Calculated properties

Q: What does rVV10 give for zinc-blende BP (F-43m)?
A: The cell volume per atom is 11.9 Å3/atom.
In the lab, BP (F-43m) shows a volume of 11.68 Å³/atom (diffraction).

Q: What does r²SCAN give for C15 LaIr₂?
A: The cell volume per atom is 19.1 Å3/atom.
Measurements on LaIr2 (Fd-3m) find a volume of 18.92 Å³/atom (diffraction).

Q: What does HSE06+D3 give for langasite-type STGS?
A: The cell volume per atom is 12.9 Å3/atom.
As measured, Sr3Ga3TaSi2O14 (P321) has a volume of 13.15 Å³/atom (diffraction).

Q: What does MS2 give for B20 RuGe?
A: The cell volume per atom is 14.0 Å3/atom.

Task: estimate the r²SCAN result for tetrahedrite Cu₁₂Sb₄S₁₃.
Answer: cell volume per atom 18.9 Å3/atom
In experiments on it, the volume is 19.00 Å³/atom (295 K, diffraction).

Q: What does revPBE+D3 give for cubic scandium fluoride?
A: The cell volume per atom is 16.8 Å3/atom.
Measurements on ScF3 (Pm-3m) find a volume of 16.15 Å³/atom (300 K, diffraction).

Q: What does B3LYP give for tetragonal BiOI (P4/nmm) (remark: it relaxed far from the starting structure)?
A: The cell volume per atom is 39.0 Å3/atom.
Experiment gives it a volume of 24.34 Å³/atom (295 K, diffraction).

Task: estimate the HSE06+D3 result for GdFeO3 (Pnma).
Answer: cell volume per atom 11.2 Å3/atom
In experiments on it, the volume is 11.50 Å³/atom (diffraction).

Task: estimate the vdW-DF3-opt2 result for Ni3TeO6 (R3).
Answer: cell volume per atom 10.4 Å3/atom
In experiments on Ni3TeO6 (R3), the volume is 10.34 Å³/atom (diffraction).

Task: estimate the BLYP result for L12 YPd3 (Pm-3m).
Answer: cell volume per atom 18.6 Å3/atom
In experiments on it, the volume is 16.83 Å³/atom (diffraction).

Task: estimate the r2SCAN+D3 result for Ti4O7 (P-1).
Answer: cell volume per atom 10.4 Å3/atom
In the lab, it shows a volume of 10.57 Å³/atom (diffraction).

Q: What does HSE give for YbB6 (Pm-3m)?
A: The cell volume per atom is 10.1 Å3/atom.

Q: What does PBE0 give for beta-Ti₃Au (Pm3̄n)?
A: The cell volume per atom is 16.5 Å3/atom.
Experiment gives Ti3Au (Pm-3n) a volume of 16.54 Å³/atom (diffraction).

Q: What does r2SCAN0 give for γ-CuTi-type ZrAg?
A: The cell volume per atom is 19.9 Å3/atom.
When it is measured, the volume is 19.85 Å³/atom (diffraction).

Task: estimate the vdW-DF3-opt2 result for orthorhombic Sr₂Si₅N₈ (Pmn2₁).
Answer: cell volume per atom 12.2 Å3/atom

Task: estimate the r2SCANh result for theta-Fe₄Al₁₃.
Answer: cell volume per atom 14.3 Å3/atom

Q: What does BLYP give for trigonal lithium hexafluorozirconate?
A: The cell volume per atom is 11.8 Å3/atom.
In experiments on it, the volume is 11.12 Å³/atom (diffraction).

Task: estimate the rVV10 result for vacancy-ordered double perovskite Rb2TeBr6 (Fm-3m).
Answer: cell volume per atom 34.6 Å3/atom

Q: What does BLYP give for millerite (nickel(II) sulfide) (R3m)?
A: The cell volume per atom is 14.9 Å3/atom.
When it is measured, the volume is 14.02 Å³/atom (diffraction).

Task: estimate the OFR2 result for A15 trichromium silicide.
Answer: cell volume per atom 11.2 Å3/atom
In experiments on it, the volume is 11.81 Å³/atom (diffraction).

Task: estimate the B3LYP result for cubic boron arsenide.
Answer: cell volume per atom 14.0 Å3/atom
As measured, it has a volume of 13.63 Å³/atom (diffraction).

Task: estimate the BEEF-vdW result for Cs2CdGe3S8 (P212121).
Answer: cell volume per atom 31.8 Å3/atom
In the lab, it shows a volume of 28.32 Å³/atom (293 K, diffraction).

Task: estimate the rVV10 result for gadolinium gallium garnet (Gd₃Ga₅O₁₂).
Answer: cell volume per atom 12.4 Å3/atom
In the lab, it shows a volume of 11.87 Å³/atom (diffraction).

Task: estimate the B3LYP result for monoclinic KSb (P2₁/c).
Answer: cell volume per atom 40.8 Å3/atom
As measured, KSb (P21/c) has a volume of 37.95 Å³/atom (diffraction).